1. Al$_2$InScN$_4$ [Pm, monoclinic]: PBE one-third of the trace of the high-frequency dielectric tensor 5.916
2. Rb$_2$FBr [P4/mbm, tetragonal]: r2SCAN one-third of the trace of the high-frequency dielectric tensor 2.354
3. carbon dioxide (CO$_2$) [P6$_2$22, hexagonal]: PBE one-third of the trace of the high-frequency dielectric tensor 3.339
4. zinc aluminate spinel [Fd$\bar{3}$m, cubic]: PBE one-third of the trace of the high-frequency dielectric tensor 3.455, mean long-wavelength refractive index 1.859, optical birefringence (extraordinary minus ordinary) 0.000 [experimental value: refractive index 1.8 (gahnite, at 589 nm, approximate value)]
5. AlInCu$_2$O$_4$ [P2/m, monoclinic]: LDA one-third of the trace of the high-frequency dielectric tensor 5.422, mean long-wavelength refractive index 2.329
6. Ga$_3$PN$_2$ [Cmc2$_1$, orthorhombic]: r2SCAN one-third of the trace of the high-frequency dielectric tensor 7.422, mean long-wavelength refractive index 2.724
7. TiGe$_3$O$_8$ [Immm, orthorhombic]: PBE one-third of the trace of the high-frequency dielectric tensor 5.328, mean long-wavelength refractive index 2.308
8. SnGeSi$_2$O$_8$ [Pmmm, orthorhombic]: PBEsol one-third of the trace of the high-frequency dielectric tensor 3.991, mean long-wavelength refractive index 1.998
9. BaSrZrTiO6 [F-43m]: r2SCAN one-third of the trace of the high-frequency dielectric tensor 4.968, mean long-wavelength refractive index 2.229, optical birefringence (extraordinary minus ordinary) 0.000
10. Sr2SeS [P4/mmm]: PBEsol+D3(BJ) one-third of the trace of the high-frequency dielectric tensor 5.016, mean long-wavelength refractive index 2.240, optical birefringence (extraordinary minus ordinary) -0.003
11. Al5GaAs4Sb2 [Cm]: PBE (remark: doubtful) one-third of the trace of the high-frequency dielectric tensor 11.25, mean long-wavelength refractive index 3.354
12. half-Heusler PtTiGe: r2SCAN (remark: doubtful) one-third of the trace of the high-frequency dielectric tensor 17.51, mean long-wavelength refractive index 4.184
13. SiGe$_3$C$_2$O$_4$ [C2, monoclinic]: PBE+D3(BJ) one-third of the trace of the high-frequency dielectric tensor 4.650, mean long-wavelength refractive index 2.156
14. AlSc$_2$N$_3$ [C2/m, monoclinic]: PBEsol (remark: doubtful) one-third of the trace of the high-frequency dielectric tensor 9.513
15. GaAlF$_6$ [R$\bar{3}$, rhombohedral]: PBE one-third of the trace of the high-frequency dielectric tensor 2.106, mean long-wavelength refractive index 1.451, optical birefringence (extraordinary minus ordinary) 0.003
16. Cs$_6$Cl$_5$Br [Cmmm, orthorhombic]: PBE one-third of the trace of the high-frequency dielectric tensor 2.962
17. Al$_2$GaYO$_6$ [R3, rhombohedral]: PBE one-third of the trace of the high-frequency dielectric tensor 3.937, mean long-wavelength refractive index 1.984, optical birefringence (extraordinary minus ordinary) -0.061
18. SnGe$_3$O$_8$ [P2, monoclinic]: PBEsol one-third of the trace of the high-frequency dielectric tensor 4.670, mean long-wavelength refractive index 2.161
19. lead metaantimonate (PbSb$_2$O$_6$) [P$\bar{3}$1m, trigonal]: PBE one-third of the trace of the high-frequency dielectric tensor 4.441, mean long-wavelength refractive index 2.107 [experimental value: refractive index 1.92 (at 589 nm, along c, immersion in Cargille liquids)]
20. NaK$_3$Te$_2$O$_6$ [P$\bar{3}$, trigonal]: PBEsol one-third of the trace of the high-frequency dielectric tensor 3.079, mean long-wavelength refractive index 1.755, optical birefringence (extraordinary minus ordinary) -0.075
21. K4Mg4SbAs3 [I4mm]: PBEsol (remark: doubtful) one-third of the trace of the high-frequency dielectric tensor 7.162, mean long-wavelength refractive index 2.676
22. InTlF$_6$ [R$\bar{3}$, rhombohedral]: PBE one-third of the trace of the high-frequency dielectric tensor 2.608, mean long-wavelength refractive index 1.615
23. ScAl5N6 [P31m]: PBE one-third of the trace of the high-frequency dielectric tensor 5.014, mean long-wavelength refractive index 2.239, optical birefringence (extraordinary minus ordinary) 0.044
24. In$_3$ScO$_6$ [R3, rhombohedral]: PBEsol one-third of the trace of the high-frequency dielectric tensor 4.832